Formula  Space group  System  Functional  Remark  Result  measured
Cd2MgSTe2  #156  -  N12  -  elastic-constant Debye temperature T_D 192.1 K  -
Ga2Te2BrI  #8  -  PET-OMat-S+D3(BJ) (machine-learned potential)  -  minimum optical phonon frequency ω_min at the Γ point (imaginary modes negative) 28.33 1/cm  -
Cu4HfY  #123  -  GGA-PBEsol  -  E_f -0.14 eV per atom  -
BeHgZnS3  Imm2  -  PET-OMat-S (machine-learned potential)  -  E_f -0.61 eV per atom  -
VSe  #187  -  BEEF-vdW  -  N(E) within ~0.2 eV of E_F 0.953 states/eV per atom; average band velocity magnitude at E_F 2.805 10⁵ m/s  -
CrSrF6  #149  -  GGA-PBEsol  -  polycrystalline shear modulus in the Voigt-Reuss-Hill approximation 11.70 GPa; VRH-averaged elastic modulus E 31.56 GPa; elastic stiffness constant C11 40.39 GPa; elastic stiffness constant C12 24.97 GPa; elastic stiffness constant C13 32.39 GPa; elastic stiffness constant C33 72.45 GPa  -
Bi3S3O2  #139  biaxial ε_∥ = +1.6%, (001) plane  r2SCAN+D4  -  calculated energy gap 0.54 eV  -
Ga2S5  #87  -  r²SCAN  doubtful: two programs disagree under PBEsol  average nearest-neighbor distance ⟨d_NN⟩ 2.318 angstrom  -
Ti2WNbC4  #160  -  GGA-PBEsol  -  V/N 10.3 A^3/atom  -
AgCu  #227  lattice parameters set to PdAg values  HSE12  -  calculated energy gap 0.00 eV  -
Mg3CdS3Se  #160  -  GGA-PBEsol  -  minimum optical phonon frequency ω_min at the Γ point (imaginary modes negative) 37.34 1/cm; mean electronic dielectric constant ε_∞ 4.766; n_∞ (orientational average) 2.183; birefringence Δn (n_e − n_o) -0.019  -
LaAg5  P6/mmm  -  GGA-PBEsol  -  elastic stiffness constant C33 151.2 GPa; elastic stiffness constant C44 26.60 GPa; direction-averaged ω_p 4.688 eV; intraband plasma frequency ω_p (E ∥ ab) 3.537 eV; intraband plasma frequency ω_p (E ∥ c) 6.397 eV; orientationally averaged ρλ figure of merit 14.37 10⁻¹⁶ Ω m²  -
C49 HfSi2  #63  biaxial ε_∥ = +1.5%, (010) plane  rev-vdW-DF2  -  N(E) within ~0.2 eV of E_F 0.263 states/eV per atom  -
BiCaSe3  #12  -  HSE  -  V/N 31.5 A^3/atom  -
AlGaSc  #129  -  MACE-MPA-0 (machine-learned potential)  -  E_f -0.49 eV per atom  -
α-PtTi  -  biaxial ε_∥ = +1%, (001) plane  EAM (force field)  -  energy difference ΔE with respect to the unstrained lattice 1.994 meV atom⁻¹; direction-averaged in-plane stress σ_ip (positive for tension) 1.950 GPa  -
VSe2  P63/mmc  on the lattice of VS2  LDA (VWN)  -  calculated energy gap 0.00 eV  -
Ti3ZrHf2N6  #12  -  LDA  -  N(E) within ~0.4 eV of E_F 0.394 states/eV per atom  -
tetragonal HfO2  -  ε_[110] = -1%, uniaxial  GGA-PBEsol  -  V/N 10.9 A^3/atom  unstrained HfO2 (P21/c): volume = 11.53 Å³/atom (diffraction)
BiFe4As  #74  -  PET-OMat-S (machine-learned potential)  -  minimum optical phonon frequency ω_min at the Γ point (imaginary modes negative) 56.15 1/cm  -
Zn2Mg2SSe3  #156  ε_[11-20] = +2%, uniaxial  r²SCAN  -  cell parameter a 4.045 angstrom; lattice parameter c 13.25 angstrom; density 3.910 g cm⁻³; average nearest-neighbor distance ⟨d_NN⟩ 2.457 angstrom; shortest bond length from S to its first coordination sphere 2.424 angstrom; maximum distance from S to its first-shell neighbors 2.457 angstrom  -
half-Heusler CdNaAs  -  -  r²SCAN  -  cell parameter a 6.544 angstrom; density 4.985 g cm⁻³; average nearest-neighbor distance ⟨d_NN⟩ 2.834 angstrom  -
YRu2P2  I4/mmm  +3.38% shear strain between [100] and [001]  AM05  -  calculated energy gap 0.00 eV  -
Ca2HfZrSbP3  Pm  at 2 GPa  HSE  -  N(E) within ~0.2 eV of E_F 0.109 states/eV per atom  -